{"formula": "AlCl3", "sg": "C2/m", "xc": "r2SCAN+rVV10", "lattice constant a [Å]": 5.924, "lattice constant b [Å]": 10.254, "lattice constant c [Å]": 6.120, "cell angle β [degrees]": 108.36, "expt.": "a = 5.914, b = 10.234, c = 6.148 Å (diffraction structure refinement, on the paper's own axes)"}
{"formula": "W₅B₂₁", "sg": "P6₃/m", "xc": "AM05", "remark": "in the model cell's axes, which needn't be the real crystal's", "elastic constant C11 [GPa]": 635, "elastic constant C12 [GPa]": 117, "elastic constant C13 [GPa]": 156, "elastic constant C33 [GPa]": 561, "elastic constant C44 [GPa]": 274, "elastic constant C66 [GPa]": 259}
{"formula": "TmIn₃", "sg": "Pm3̄m", "xc": "RPBE", "lattice constant a [Å]": 4.684, "expt.": "a = 4.455 Å (diffraction)"}
{"formula": "ZrTe₃O₈", "sg": "Ia3̄", "xc": "B3LYP", "lattice constant a [Å]": 11.662, "expt.": "a = 11.308 Å (293 K, diffraction)"}
{"formula": "spinel sodium tungstate", "xc": "HSEsol", "calculated least direct gap [eV]": 6.69}
{"formula": "KEuPSe₄", "sg": "P2₁/m", "xc": "rev-vdW-DF2", "lattice constant a [Å]": 6.790, "lattice constant b [Å]": 6.877, "lattice constant c [Å]": 8.947, "cell angle β [degrees]": 107.88, "expt.": "a = 6.847, b = 6.952, c = 9.044 Å (crystal structure refinement, on the paper's own axes)"}
{"formula": "bismuth orthosilicate", "sg": "I4̄3d", "xc": "RPBE", "isotropic shear modulus [GPa]": 42.9, "isotropic Young's modulus [GPa]": 94.3, "isotropic Poisson's ratio": 0.0992, "elastic constant C11 [GPa]": 96.2, "elastic constant C12 [GPa]": 10.7, "elastic constant C13 [GPa]": 10.7}
{"formula": "Ca3Al2Si3O12", "sg": "Ia-3d", "xc": "DFT (PBE)", "volume [Å³/atom]": 10.7, "expt.": "volume 9.80 Å³/atom (293 K, diffraction)"}
{"formula": "Na2In2SiS6", "sg": "Cc", "xc": "revTPSS", "volume [Å³/atom]": 25.6, "expt.": "volume 24.43 Å³/atom (293 K, diffraction)"}
{"formula": "D019 Mn₃Ge", "xc": "revPBE", "formation energy [eV/atom]": -0.09}
{"formula": "L12 ScRh₃", "xc": "SCAN", "formation energy [eV/atom]": -0.67, "expt.": "formation enthalpy -207 kJ/mol (give or take 0.015, by direct synthesis calorimetry)"}
{"formula": "indium vanadate", "sg": "Cmcm", "xc": "vdW-DF-cx", "lattice constant a [Å]": 5.768, "lattice constant b [Å]": 8.497, "lattice constant c [Å]": 6.630, "expt.": "a = 5.765, b = 8.542, c = 6.592 Å (diffraction, on the paper's own axes)"}
{"formula": "monoclinic GaTe", "sg": "C2/m", "xc": "vdW-DF3-opt2", "lattice constant a [Å]": 17.317, "lattice constant b [Å]": 4.127, "lattice constant c [Å]": 10.464, "cell angle β [degrees]": 103.27, "expt.": "a = 17.404, b = 4.077, c = 10.456 Å (on the paper's own axes)"}
{"formula": "spinel CdCr2O4", "sg": "Fd-3m", "xc": "SCAN", "spin moment of Cr [μB]": 2.41}
{"formula": "defect chalcopyrite zinc thiogallate", "case": "r2SCAN-optimized structure", "xc": "HSE06 with spin-orbit coupling", "calculated band gap [eV]": 3.51}
{"formula": "zinc-blende GaSb", "sg": "F-43m", "xc": "r2SCAN+D4", "highest phonon at Γ with LO-TO splitting [cm⁻¹]": 235, "LO phonon at Γ [cm⁻¹]": 235, "expt.": "zone-centre LO phonon 240.3 cm⁻¹ (zincblende, 4.2 K, infrared reflection or Raman)"}